Computed values

We ran DFT-LDA on orthorhombic Al2GaAs3(100) surface [Imm2] (8.1 Å thin film) and found that its electron affinity χ is 4.19 eV.

When rhombohedral germanium selenide(11-20) surface [R3m] (3.9 Å thin film) is calculated with GGA-PBEsol, the electron affinity χ is 4.07 eV. Measurements on GeSe (Pnma) find an electron affinity of 4.27 eV (ionisation energy less the band gap).

We ran PBE+D3(BJ) on a two-dimensional (2D) nanosheet of monoclinic BiSbTe3 [P2/m] (1L nanosheet) and found that its ionization potential is 5.08 eV.

We ran DFT-LDA on a two-dimensional (2D) nanosheet of monoclinic TaBiS2Se2 [Cm] (2L) (remark: doubtful) and found that its N(E) within ~0.2 eV of E_F is 0.264 states/eV per atom.

When Sc substituting for Hf in HfZrO4 [I-4m2] (1 in 5) is calculated with GGA-PBE (remark: doubtful), the net μ_spin per cell is 0.000 μ_B and the maximum local spin moment is 0.000 μ_B.

We ran DFT-LDA on orthorhombic Mn2AsPO8 [Amm2] and found that its theoretical bandgap is 0.00 eV.

We ran GW (G0W0@PBEsol) on WMo3Te2S6 [Pm] and found that its theoretical bandgap is 1.12 eV.

We ran GGA-PBEsol on cubic Sr3Ba [Fm-3m] and found that its average volume per atom is 52.9 Å3/atom.

When a neutral vacant Ge site (VGe) (site 3 of 4) in orthorhombic Sn3Ge5 [Amm2] (32 atoms per supercell) is calculated with GGA-PBEsol, the N(E) within ~0.4 eV of E_F is 0.278 states/eV per atom.

When cubic Cu4Sc3Y [Im-3m] is calculated with GGA-PBEsol, the theoretical bandgap is 0.00 eV.

When hexagonal RuCo3 [P63/mmc] is calculated with GGA-PBE, the theoretical bandgap is 0.00 eV.

When orthorhombic ZnHg3MgTe5(100) surface [Imm2] (9.1 Å thin film) is calculated with optB88-vdW, the ionization potential is 5.29 eV.

When the (010) surface of Sn2Si3CGe4 [Cm] (5.8 Å film) is calculated with PW91 (remark: doubtful: it includes the strain energy of another functional's geometry), the surface energy per unit area is 0.72 J m-2.

We ran DFT-LDA on L12 InSc3(111) surface (7.7 Å thin film) (remark: doubtful: it includes the strain energy of another functional's geometry) and found that its surface energy per unit area is 1.37 J m-2.

We ran GGA-PBEsol on substitutional S on the C site (SC) (site 1 of 3) in rhombohedral Al2NbTi4C3 [R3m] (1 of 12 replaced) and found that its N(E) within ~0.4 eV of E_F is 0.392 states/eV per atom.

We ran r²SCAN on corundum-type indium oxide(0001) surface (7.3 Å thin film) and found that its surface energy per unit area is 1.29 J m-2.